Se2 V1 [#164] | PBE+D3(BJ) (remark: not the ground state) | volumetric mass density: 6.151 g/cc | mean nearest-neighbor separation: 2.470 angstrom | a-axis length: 3.298 angstrom | c-axis lattice parameter: 5.984 angstrom | avg. NN distance at the V site (6 neighbors): 2.470 angstrom [observed: a = 3.36, c = 6.09 Å (1T)]
alpha-V2O5 | r²SCAN | volumetric mass density: 3.385 g/cc | mean nearest-neighbor separation: 1.687 angstrom | a-axis length: 3.541 angstrom | b: 11.52 angstrom | c-axis lattice parameter: 4.374 angstrom | avg. NN distance at the V site (6 neighbors): 1.986 angstrom [observed: density 3.4 g/cm³ (α), a = 3.545, b = 11.498, c = 4.345 Å (diffraction, on the paper's own axes)]
AgGaSeTe [P3m1] | PBE+D3(BJ) | volumetric mass density: 5.722 g/cc | mean nearest-neighbor separation: 2.603 angstrom | a-axis length: 4.511 angstrom | c-axis lattice parameter: 12.65 angstrom | avg. NN distance at the Ag site (4 neighbors): 2.656 angstrom
zinc-blende CdS [F-43m] | GGA-PBEsol | volumetric mass density: 4.831 g/cc | mean nearest-neighbor separation: 2.527 angstrom | a-axis length: 5.835 angstrom | avg. NN distance at the Cd site (4 neighbors): 2.527 angstrom [observed: density 4.82 g/cm³ (cubic), a = 5.83 Å (zincblende, 300 K)]
Ga2 Ge1 S4 [#119] | GGA-PBE | volumetric mass density: 4.162 g/cc | mean nearest-neighbor separation: 2.399 angstrom | a-axis length: 5.240 angstrom | c-axis lattice parameter: 9.890 angstrom | avg. NN distance at the Ga site (6 neighbors): 2.539 angstrom
In3Al2As4P [R3m] | GGA-PBE | volumetric mass density: 4.580 g/cc | mean nearest-neighbor separation: 2.524 angstrom | a-axis length: 4.212 angstrom | c-axis lattice parameter: 51.62 angstrom | avg. NN distance at the P site (4 neighbors): 2.530 angstrom
Ba2 S6 Sb1 Ta1 [#148] | GGA-PBE | volumetric mass density: 4.937 g/cc | mean nearest-neighbor separation: 2.618 angstrom | a-axis length: 7.280 angstrom | c-axis lattice parameter: 16.92 angstrom | avg. NN distance at the Sb site (6 neighbors): 2.706 angstrom
ordered In0.5Sc0.25Al0.25N [#8] | GGA-PBE | volumetric mass density: 5.217 g/cc | mean nearest-neighbor separation: 2.026 angstrom | a-axis length: 12.56 angstrom | b: 3.435 angstrom | c-axis lattice parameter: 5.963 angstrom | ∠(a, c) of the conventional cell: 117.8 °
luzonite-type In0.75Ga0.25As [#215], +3% (001) biaxial strain | GGA-PBEsol | volumetric mass density: 5.398 g/cc | mean nearest-neighbor separation: 2.563 angstrom | shortest Ga–neighbor distance in the first coordination shell: 2.511 angstrom | largest Ga–ligand distance in the first coordination shell: 2.511 angstrom | ε⊥ (normal to the (001) plane): -3.406 %
Ge2 Nb1 [#139] | GGA-PBEsol | volumetric mass density: 8.260 g/cc | mean nearest-neighbor separation: 2.753 angstrom | a-axis length: 3.362 angstrom | c-axis lattice parameter: 8.474 angstrom | avg. NN distance at the Nb site (10 neighbors): 2.772 angstrom [observed: Ge2 Nb1 (CrSi2 type, P6222): density 8.295 g/cm³ (X-ray density)]
AuIn5Se8 [F-43m] | r²SCAN | volumetric mass density: 6.300 g/cc | mean nearest-neighbor separation: 2.644 angstrom | a-axis length: 11.39 angstrom | avg. NN distance at the Au site (4 neighbors): 2.584 angstrom
As1 Bi1 Cd3 [#67] | GGA-PBE | volumetric mass density: 6.907 g/cc | mean nearest-neighbor separation: 2.830 angstrom | a-axis length: 8.267 angstrom | b: 10.33 angstrom | c-axis lattice parameter: 6.997 angstrom | avg. NN distance at the Bi site (6 neighbors): 3.119 angstrom
Al2 Mg1 O4 [#63] | GGA-PBEsol | volumetric mass density: 3.938 g/cc | mean nearest-neighbor separation: 1.904 angstrom | a-axis length: 2.782 angstrom | b: 9.192 angstrom | c-axis lattice parameter: 9.382 angstrom | shortest Al nearest-neighbor distance: 1.839 angstrom [observed: a = 2.79, b = 9.213, c = 9.397 Å (single crystal, single-crystal X-ray diffraction, on the paper's own axes); Al2 Mg1 O4 (spinel, Fd-3m): density 3.59 g/cm³ (specific gravity)]
Ge2 S5 Sc2 [#164] | rev-vdW-DF2 | volumetric mass density: 3.530 g/cc | mean nearest-neighbor separation: 2.597 angstrom | a-axis length: 3.761 angstrom | c-axis lattice parameter: 15.19 angstrom | average distance from the S site to its first coordination shell: 2.655 angstrom
In1 Rb1 Se1 [#63] | GGA-PBE | volumetric mass density: 4.588 g/cc | mean nearest-neighbor separation: 3.343 angstrom | a-axis length: 6.128 angstrom | b: 9.492 angstrom | c-axis lattice parameter: 6.952 angstrom | avg. NN distance at the In site (2 neighbors): 3.358 angstrom
Hf1 Nb1 O4 [#166] | GGA-PBE | volumetric mass density: 8.704 g/cc | mean nearest-neighbor separation: 2.177 angstrom | a-axis length: 3.552 angstrom | c-axis lattice parameter: 17.57 angstrom | avg. NN distance at the Nb site (8 neighbors): 2.174 angstrom
In3PAs2 [P63mc] | GGA-PBEsol | volumetric mass density: 5.327 g/cc | mean nearest-neighbor separation: 2.592 angstrom | a-axis length: 4.246 angstrom | c-axis lattice parameter: 20.97 angstrom | avg. NN distance at the In site (4 neighbors): 2.608 angstrom
Se [Pm-3m], +2.4% biaxial strain in the (001) plane | GGA-PBEsol | volumetric mass density: 5.851 g/cc | mean nearest-neighbor separation: 2.754 angstrom | shortest Se–neighbor distance in the first coordination shell: 2.754 angstrom | largest Se–ligand distance in the first coordination shell: 2.853 angstrom | ε⊥ (normal to the (001) plane): -1.126 % [observed: unstrained Se (metallic, P3121): density 4.79 g/cm³ (298 K)]
1T-NbSe2 | PBE+D3(BJ) | volumetric mass density: 6.695 g/cc | mean nearest-neighbor separation: 2.597 angstrom | a-axis length: 3.425 angstrom | c-axis lattice parameter: 6.123 angstrom | avg. NN distance at the Se site (3 neighbors): 2.597 angstrom [observed: a = 3.53, c = 6.29 Å (1T); NbSe2 (2H, P63/mmc): density 6.3 g/cm³]
Li3 P1 S3 Se1 [#38] | GGA-PBE | volumetric mass density: 2.277 g/cc | mean nearest-neighbor separation: 2.239 angstrom | a-axis length: 8.040 angstrom | b: 8.021 angstrom | c-axis lattice parameter: 10.27 angstrom
Hf3 N8 Si3 [#166] | GGA-PBEsol | volumetric mass density: 8.093 g/cc | mean nearest-neighbor separation: 1.889 angstrom | a-axis length: 5.975 angstrom | c-axis lattice parameter: 14.57 angstrom | average distance from the Si site to its first coordination shell: 1.911 angstrom
Au1 Cs2 I6 Lu1 [#123] | r²SCAN | volumetric mass density: 5.183 g/cc | mean nearest-neighbor separation: 3.141 angstrom | a-axis length: 5.880 angstrom | c-axis lattice parameter: 12.97 angstrom | avg. NN distance at the Lu site (6 neighbors): 2.938 angstrom
Cu1 In5 Se8 [#216] | r²SCAN | volumetric mass density: 5.898 g/cc | mean nearest-neighbor separation: 2.596 angstrom | a-axis length: 11.27 angstrom | average distance from the In site to its first coordination shell: 2.741 angstrom
Nb2WMoO8 [Cmm2] | GGA-PBE | volumetric mass density: 7.054 g/cc | mean nearest-neighbor separation: 2.007 angstrom | a-axis length: 6.981 angstrom | b: 7.000 angstrom | c-axis lattice parameter: 5.719 angstrom | avg. NN distance at the Mo site (6 neighbors): 2.031 angstrom
Ge3 Hf1 [#139] | r²SCAN | volumetric mass density: 8.947 g/cc | mean nearest-neighbor separation: 2.713 angstrom | a-axis length: 3.789 angstrom | c-axis lattice parameter: 20.50 angstrom | avg. NN distance at the Ge site (12 neighbors): 3.028 angstrom
Ni2In-type Mn2Sn | GGA-PBEsol | volumetric mass density: 8.336 g/cc | mean nearest-neighbor separation: 2.598 angstrom | a-axis length: 4.425 angstrom | c-axis lattice parameter: 5.369 angstrom | average distance from the Mn site to its first coordination shell: 2.814 angstrom [observed: a = 4.379, c = 5.486 Å (Ni2In type)]
Ge1 In1 Li4 [#187] | GGA-PBE | volumetric mass density: 3.447 g/cc | mean nearest-neighbor separation: 2.648 angstrom | a-axis length: 4.618 angstrom | c-axis lattice parameter: 5.613 angstrom | average distance from the Li site to its first coordination shell: 2.939 angstrom
Pd4 Si4 Sr1 Zr1 [#99] | GGA-PBE | volumetric mass density: 6.794 g/cc | mean nearest-neighbor separation: 2.557 angstrom | a-axis length: 4.197 angstrom | c-axis lattice parameter: 9.948 angstrom | average distance from the Si site to its first coordination shell: 2.447 angstrom
rhombohedral KO3I [R3m] | GGA-PBEsol | volumetric mass density: 4.172 g/cc | mean nearest-neighbor separation: 2.054 angstrom | a-axis length: 6.162 angstrom | c-axis lattice parameter: 7.770 angstrom | avg. NN distance at the I site (3 neighbors): 1.839 angstrom [observed: KO3I (P1): density 3.89 g/cm³ (298 K)]
Al1 As6 Ga3 In2 [#8] | GGA-PBEsol | volumetric mass density: 5.171 g/cc | mean nearest-neighbor separation: 2.481 angstrom | a-axis length: 15.22 angstrom | b: 4.092 angstrom | c-axis lattice parameter: 9.814 angstrom | ∠(a, c) of the conventional cell: 105.8 °
SnSi5 [P3m1] | r²SCAN | volumetric mass density: 3.214 g/cc | mean nearest-neighbor separation: 2.386 angstrom | a-axis length: 3.975 angstrom | c-axis lattice parameter: 9.784 angstrom | avg. NN distance at the Sn site (4 neighbors): 2.530 angstrom
Ru1 Si1 [#194], initial structure: NiAs type | GGA-PBEsol | volumetric mass density: 7.653 g/cc | mean nearest-neighbor separation: 2.415 angstrom | a-axis length: 3.307 angstrom | c-axis lattice parameter: 5.919 angstrom | shortest Ru nearest-neighbor distance: 2.415 angstrom [observed: Ru1 Si1 (cubic): density 8.3 g/cm³ (from unit cell size, the other of two cubic modifications, X-ray powder diffraction)]